formula & symmetry & functional & volume [Å³/atom] & experiment \\
\hline
B2 PdAl & - & HSE06+D3 & 13.6 & - \\
hexagonal Ti₂Ga & P6₃/mmc & vdW-DF2 & 17.0 & volume = 16.15 Å³/atom (diffraction) \\
CrP4 & C2/c & OFR2 & 14.8 & - \\
monoclinic BaIn₂O₄ & P2₁/c & GGA-PBEsol & 14.7 & volume = 14.68 Å³/atom (diffraction) \\
tetragonal LaAgSb₂ & P4/nmm & r2SCAN0 & 26.6 & - \\
CsCl-type nitinol & - & GGA-PBE & 13.7 & TiNi (P21/m): volume = 13.70 Å³/atom (diffraction) \\
orthorhombic Ba₂GdInTe₅ & Cmc2₁ & r²SCAN & 37.4 & volume = 35.32 Å³/atom (153 K, diffraction) \\
antifluorite lithium sulfide & Fm-3m & rVV10 & 15.4 & volume = 15.62 Å³/atom (diffraction) \\
CsYTe3O8 & R-3 & r2SCAN0 & 17.0 & volume = 17.48 Å³/atom (298 K, diffraction) \\
hcp osmium & - & r2SCAN+rVV10 & 13.9 & volume = 13.98 Å³/atom (diffraction) \\
PbCrO4 & P21/c & r²SCAN & 14.7 & volume = 14.67 Å³/atom (diffraction) \\
ferroelectric LiNbO3 & R3c & revPBE+D3 & 10.5 & volume = 10.61 Å³/atom (293 K, diffraction) \\